DFT results

1. Zn2SnGeO6 in R3, +2.25% biaxial strain in the (0001) plane, other dimensions held: HSE06@PBE computed bandgap 3.26 eV
2. ellisite (Tl₃AsS₃): rSCAN directionally averaged hole effective mass (harmonic mean) 0.897 mₑ
3. WC-type molybdenum mononitride in P6̄m2, uniaxial strain ε = -2% along [11̄00]: PBEsol unit-cell edge length a 2.806 Å, c 2.841 Å, theoretical density 9.310 g cm⁻³, mean distance to the closest neighbouring atom 2.152 Å, shortest Mo nearest-neighbour distance 2.152 Å, longest Mo bond length in the first coordination shell 2.168 Å; vs experimental value: unstrained MoN (WC type, P-6m2): a = 2.86, c = 2.804 Å; unstrained MoN (hexagonal): density = 9.2 g/cm³ (298 K)
4. scheelite-type NaO₄I in I4₁/a, (001) biaxial strain, ε = +3%: PET-OMAD-S+D3(BJ) (machine-learned potential) average volume per atom 14.3 Å3/atom; vs experimental value: unstrained NaO4I (I41/a): volume = 14.18 Å³/atom (diffraction)
5. ordered Ge₂.₅Si₀.₅N₄ in R3̄m, uniaxial strain ε = -3.6% along [11̄00]: HSE06@PBE computed direct gap E_g,dir 3.061 eV
6. chlorargyrite (silver chloride), (111) biaxial strain, ε = -2%: PBEsol computed bandgap 0.69 eV; vs experimental value: unstrained AgCl (Fm-3m): band gap = 3.2 eV (298 K)
7. ZrWGe in P3m1: PBE lowest zone-center optical phonon frequency (negative if imaginary) 126.9 cm^-1
8. MoFeNi₂P₂ in Amm2, ε_biax = +2% in the (001) plane, all other strains zero: SevenNet-0 (machine-learned potential) energy relative to the unstrained structure 11.32 meV/atom, mean in-plane normal stress in the tension-positive convention 7.206 GPa
9. 4H-SiC in P63mc, started as P63mc: GFN1-xTB (tight binding) elastic stiffness coefficient c33 454.9 GPa, elastic stiffness coefficient c44 113.9 GPa; vs experimental value: C33 = 553 GPa (4H, 300 K), C44 = 163 GPa (4H, 300 K)
10. AlGaAs2 in Pmn21: LDA average volume per atom 22.3 Å3/atom
11. tetragonal hafnium oxide, (001) biaxial strain, ε = +1%: LDA computed bandgap 4.25 eV; vs experimental value: unstrained HfO2 (phase not stated): band gap = 5.8 eV (approximate)
12. ordered Ge₂AsBr₀.₅I₀.₅ in Cm: PET-MAD-S 1.6 (machine-learned potential) lowest zone-center optical phonon frequency (negative if imaginary) -66.69 cm^-1
13. InGa₅As₃P₃ in P3m1: WC (remark: doubtful: the gap is so narrow that the bands may be inverted) directionally averaged hole effective mass (harmonic mean) 0.152 mₑ
14. LuScSi₂O₇ in C2, ε_biax = +3.6% in the (100) plane, all other strains zero: PBEsol energy relative to the unstrained structure 30.37 meV/atom, mean in-plane normal stress in the tension-positive convention 10.68 GPa
15. RuNi₃Si₄ in Pm: MACE-MPA-0 (machine-learned potential) B_0 170 GPa
16. TeMoO₆ in P4mm: PBE computed direct gap E_g,dir 1.225 eV